| compound | symmetry | case | method | remark | result | experiment |
|---|---|---|---|---|---|---|
| orthorhombic Mg2CdSe2Te | Cmc21, No. 36 | - | DSH | - | calculated direct band gap 3.388 eV | - |
| tetragonal BaMg2Cu2 | I4/mmm, No. 139 | +1.5% uniaxial strain along [001], other dimensions held | LDA | - | calculated bandgap 0.0 eV | - |
| monoclinic W3Te5O | Cm, No. 8 | - | PBE0-1/3 | - | calculated direct band gap 2.416 eV | - |
| orthorhombic B3N2P | Imm2, No. 44 | -1.5% biaxial strain in the (100) plane | HSE12s | - | calculated bandgap 1.7 eV | - |
| MoNi4 | I4/m | -1.5% biaxial strain in the (001) plane | r2SCAN | - | cell parameter a 5.586 Å; cell parameter along the c axis 3.588 Å; mass per unit volume 9.809 g cm⁻³; mean nearest-neighbor separation 2.484 Å; shortest Mo–neighbor distance in the first coordination shell 2.501 Å; d_max from Mo to its first coordination shell 2.521 Å | unstrained MoNi4 (I4/m): a = 5.72, c = 3.564 Å |
| monoclinic Rb4PdPtSe4 | C2/m, No. 12 | - | PBEsol | - | S-wave velocity of the polycrystalline material 1.631 km/s; Debye temperature from elastic constants 177.1 K | - |
| Cd3HgS4 | P-43m | - | r2SCAN | - | cell volume per atom 26 Å³/atom | - |
| tetragonal In5As4Sb | I-4m2, No. 119 | - | PET-MAD-S 1.6 (machine-learned potential) | - | wavenumber of the lowest-lying optical phonon at the Brillouin zone centre (negative if imaginary) 40.00 cm^-1 | - |
| cubic Ba2VSbO6 | Fm-3m, No. 225 | - | PBEsol | - | cell volume per atom 13 Å³/atom | - |
| hexagonal Mo3Rh2Co | P-6m2, No. 187 | at 8 GPa | PBEsol+DMFT | - | calculated bandgap 0.0 eV | - |
| rhombohedral Mg2Cd3S3Te2 | R3m, No. 160 | +0.8% uniaxial strain along [11-20] | PBEsol | doubtful: the gap is so narrow that the bands may be crossed or inverted | calculated bandgap 0.1 eV | - |
| tetragonal TaNbCu3Al3 | P4mm, No. 99 | - | HSEsol | without LO-TO splitting | highest phonon wavenumber at q = 0 (without LO–TO splitting) 352 cm^-1 | - |
| rhombohedral Cs2AuI | R3m, No. 160 | - | PBEsol | without LO-TO splitting | highest phonon wavenumber at q = 0 (without LO–TO splitting) 68 cm^-1 | - |
| 3R-tungsten disulfide | R3m, No. 160 | -1.2% uniaxial strain along [1-100] | HSE06+D3(BJ) | - | calculated bandgap 1.6 eV | unstrained WS2 (3R, R3m): optical gap = 2.07 eV |
| RhCuAl4 | P3m1 | - | vdW-DF-C09 | - | calculated bandgap 0.0 eV | - |
| trigonal AgAlS2 (silver aluminum sulfide) | P3m1, No. 156 | -0.8% biaxial strain in the (11-20) plane | HSE06 | - | strain perpendicular to the (11-20) plane 0.629 % | - |